Simulation summary

We ran hybrid DFT (HSE06) on LaZn2Ge2 [P-3m1] and found that its formation enthalpy is -0.43 eV/atom. When SrAu2Al [R-3m] (on the lattice of SrPt2Al) is calculated with DFT (PBEsol) (remark: doubtful), the unscreened plasma frequency along c is 3.269 eV and the bulk resistivity × MFP, c direction is 30.71 10⁻¹⁶ Ω m². We ran DFT (r2SCAN) on WZ indium phosphide (+1.5% uniaxial strain along [1-100], other dimensions held) and found that its theoretical min. direct gap is 0.996 eV. When InP (P63mc) is measured, the band gap is 1.42 eV (nanostructure, 300 K, photoluminescence). When LiAg2SbS4 [I-4] (+1% uniaxial strain along [110]) is calculated with PET-OMat-S (machine-learned potential), the minimum optical phonon frequency ω_min at the Γ point (imaginary modes negative) is 31.19 cm^-1. When Mg3Ca [P6_3/mmc] is calculated with DFT (PBEsol), the theoretical Eg is 0.00 eV. We ran hybrid DFT (HSE06) on Mg2Pd [I4/mmm] (remark: without LO-TO splitting) and found that its highest Γ-point phonon frequency is 299 cm^-1. We ran PET-OMat-S (machine-learned potential) on Hg2SnSiP4 [I-4] (remark: without LO-TO splitting) and found that its highest Γ-point phonon frequency is 426 cm^-1. We ran mTASK on BeZnTe2 [P-4m2] (-0.75% uniaxial strain along [001]) and found that its theoretical min. direct gap is 3.379 eV. We ran DFT (PBEsol) on SnGe4Pb7 [P3m1] and found that its electronic density of states near the Fermi level (within about 0.4 eV) is 0.540 states/eV per atom. When Ru6GeSi2 [P-6] is calculated with DFT (r2SCAN), the density ρ is 9.912 g/cm^3, the average nearest-neighbor distance is 2.390 Å, the cell parameter a is 6.122 Å, the cell parameter along the c axis is 3.795 Å and the mean radius of the first coordination shell around the ruthenium site is 2.657 Å. When CdY4Zn2Al [R-3m] is calculated with r2SCAN+D3(BJ), the electronic density of states near the Fermi level (within about 0.2 eV) is 0.744 states/eV per atom. We ran DFT (r2SCAN) on LuMo2Si2 [I4/mmm] and found that its theoretical Eg is 0.00 eV. When Fe4Al3 [I4/mmm] (+4.5% uniaxial strain along [001]) is calculated with DFT (r2SCAN), the minimum optical phonon frequency ω_min at the Γ point (imaginary modes negative) is 124.8 cm^-1. When CaHfO3 (calcium hafnate) [Cmcm] is calculated with MACE-MPA-0 (machine-learned potential), the volume is 12.7 Å³ per atom. When Ca4TeSF4 [C2/m] is calculated with DFT (r2SCAN), the static k value is 9.3. We ran DFT (r2SCAN) on IrPt4 [I4/m] (-2% uniaxial strain along [110]) and found that its electronic density of states near the Fermi level (within about 0.2 eV) is 1.438 states/eV per atom, its elastic strain energy is 4.769 meV per atom and its uniaxial normal stress (compression negative) is -5.224 GPa.